Computed values

MgHgS2 in Cm | MACE-MPA-0 (machine-learned potential) | bulk modulus 52 GPa
AgAlCu in P-3m1, trigonal | HSE06 hybrid DFT | theoretical bandgap energy 0.0 eV
BaCdTe2 in I-4m2, tetragonal | SevenNet-l3i5 (machine-learned potential) | c44 7.22 GPa | polycrystalline Poisson's ratio ν (Hill average) 0.349 | longitudinal acoustic velocity (polycrystalline average) 2.796 km/s | transverse acoustic velocity vT in polycrystalline form 1.346 km/s | Debye temperature from elastic constants 135.1 K
Cu2F2SSeSr2 in P4mm, tetragonal | DFT (PBEsol) | c33 94.43 GPa | c44 39.09 GPa | polycrystalline Poisson's ratio ν (Hill average) 0.289 | longitudinal acoustic velocity (polycrystalline average) 4.614 km/s | transverse acoustic velocity vT in polycrystalline form 2.513 km/s | Debye temperature from elastic constants 325.1 K
silica (SiO2) in Ibam, orthorhombic, at 6 GPa | DD-RSH-CAM | theoretical minimum direct energy gap 10.31 eV [experimental value: SiO2 (P42/mnm) at ambient pressure: optical gap = 8.75 eV (single crystal, 290 K, optical absorption threshold)]
Ca2MgS3 in Cc, monoclinic | MACE-MPA-0 (machine-learned potential) | Voigt–Reuss–Hill shear modulus 10.37 GPa | VRH-averaged elastic modulus E 28.78 GPa | polycrystalline Poisson's ratio ν (Hill average) 0.387 | longitudinal acoustic velocity (polycrystalline average) 5.381 km/s | transverse acoustic velocity vT in polycrystalline form 2.307 km/s | Debye temperature from elastic constants 254.1 K
Ge2Ni2Zr in I4/mmm, tetragonal | SOGGA (remark: doubtful: it includes the strain energy of another functional's geometry) | formation energy from the elements -0.7 eV/atom
LaPd4Zn2 in I4/mmm, tetragonal | HSE06 hybrid DFT | theoretical bandgap energy 0.0 eV
Mg2Y3Al in P-3m1, on the lattice of Mg2Y3In | optB86b-vdW | density of electronic states g(E) within roughly 0.2 eV on either side of the Fermi level 0.998 states/eV per atom
CdLa2Si2 in Immm, orthorhombic | DFT (PBEsol) | volume 24 A^3/atom
Li3YSc2S3Te3 in P31m | r2SCAN meta-GGA | volume 25 A^3/atom
In4STe3 in Pm, monoclinic | r2SCAN meta-GGA (remark: doubtful: it relaxed to a cell whose proportions differ from the given one's by over 8%) | formation energy from the elements -0.5 eV/atom
CsCl2 in C2/m | PET-OMat-S (machine-learned potential) (remark: without LO-TO splitting) | highest optical phonon frequency at Γ 340 cm^-1
Cu3Rh2 in R-3m, rhombohedral, on the lattice of Au2Cu3 | PBEsol+DMFT | largest persistent d-electron local moment in the paramagnet 0.366 μ_B | max. instantaneous d moment 1.264 μ_B | quasiparticle mass renormalization 1.396
CaO4Rb2Th in P2/m, monoclinic | MACE-MPA-0 (machine-learned potential) | Voigt–Reuss–Hill shear modulus 37.70 GPa | VRH-averaged elastic modulus E 94.96 GPa | polycrystalline Poisson's ratio ν (Hill average) 0.259 | longitudinal acoustic velocity (polycrystalline average) 4.578 km/s | transverse acoustic velocity vT in polycrystalline form 2.610 km/s | Debye temperature from elastic constants 323.5 K
AgAsLi2 in P6_3/mmc, hexagonal | DFT (PBEsol) | bulk modulus 51 GPa